We ran r2SCAN on kotulskite (palladium monotelluride) and found that its Debye characteristic temperature from elastic data is 179.2 K. Experiment gives it a Debye temperature of 213 K (NiAs-type hexagonal, single crystal, calorimetric, low-temperature specific heat).
We ran r2SCAN on Ti3C2O (C2/m) and found that its Debye characteristic temperature from elastic data is 897.9 K.
We ran MACE-MPA-0+D3(BJ) (machine-learned potential) on InGaAl4As4P2 (Cm) and found that its Debye characteristic temperature from elastic data is 352.4 K.
We ran PBEsol on InFe5Mn2 (I4/mmm) (keeping the Mn2Fe5Al lattice) and found that its Debye characteristic temperature from elastic data is 425.4 K.
When RbBrF (I4/mmm) is calculated with PBEsol, the Debye characteristic temperature from elastic data is 166.4 K.
We ran PBEsol on molybdenum monocarbide (P6_3/mmc) (keeping the MoN lattice) and found that its Debye characteristic temperature from elastic data is 814.2 K. As measured, unstrained MoC (phase not stated) has a Debye temperature of 620 K.
When Al5In3PAs7 (Pm) is calculated with MACE-MPA-0 (machine-learned potential), the Debye characteristic temperature from elastic data is 291.7 K.
When MgScAg2 (P4/mmm) (on the lattice of MgYAg2) is calculated with r2SCAN, the Debye characteristic temperature from elastic data is 246.2 K.
We ran PET-OMat-S (machine-learned potential) on GaIn7As4Sb4 (Pm) and found that its Debye characteristic temperature from elastic data is 207.0 K.
We ran r2SCAN on ZnNi2Ti (P4/mmm) and found that its Debye characteristic temperature from elastic data is 390.5 K.
We ran PBEsol on IrCoTa (P6_3/mmc) and found that its Debye characteristic temperature from elastic data is 384.8 K.
We ran PET-OMAD-S (machine-learned potential) on AlIn3P3Sb (Pm) and found that its Debye characteristic temperature from elastic data is 268.3 K.
We ran PBEsol on alpha-tantalum hemicarbide and found that its Debye characteristic temperature from elastic data is 433.2 K.
When PdK2O2 (Immm) is calculated with BEEF-vdW, the Debye characteristic temperature from elastic data is 246.4 K.
When HgCu2SiSeS2Te (Cm) is calculated with r2SCAN, the Debye characteristic temperature from elastic data is 242.3 K.
We ran PBEsol on Li3Na2RbP2 (R-3m) and found that its Debye characteristic temperature from elastic data is 305.6 K.
We ran r2SCAN on TiBaP2 (R-3m) and found that its Debye characteristic temperature from elastic data is 354.7 K.
We ran PBEsol on Cs2BaZn2S4 (C2/m) (on the lattice of Cs2BaZn2Se4) and found that its Debye characteristic temperature from elastic data is 140.2 K.
We ran rev-vdW-DF2 on gamma titanium aluminide and found that its Debye characteristic temperature from elastic data is 549.4 K.
When HgK2Rb2P2 (R-3m) is calculated with r2SCAN, the Debye characteristic temperature from elastic data is 160.0 K.
When Cs2H2SSe (P-1) (P-1 order with 100% unlike pairs) is calculated with r2SCAN, the Debye characteristic temperature from elastic data is 113.6 K.
When Rb4ZrTiSb4 (I222) is calculated with HSE06, the Debye characteristic temperature from elastic data is 126.6 K.
When GaN4 (C2/m) is calculated with HSE06, the Debye characteristic temperature from elastic data is 590.2 K.
We ran EAM (force field) on CuNiCo (P3m1) and found that its Debye characteristic temperature from elastic data is 417.0 K.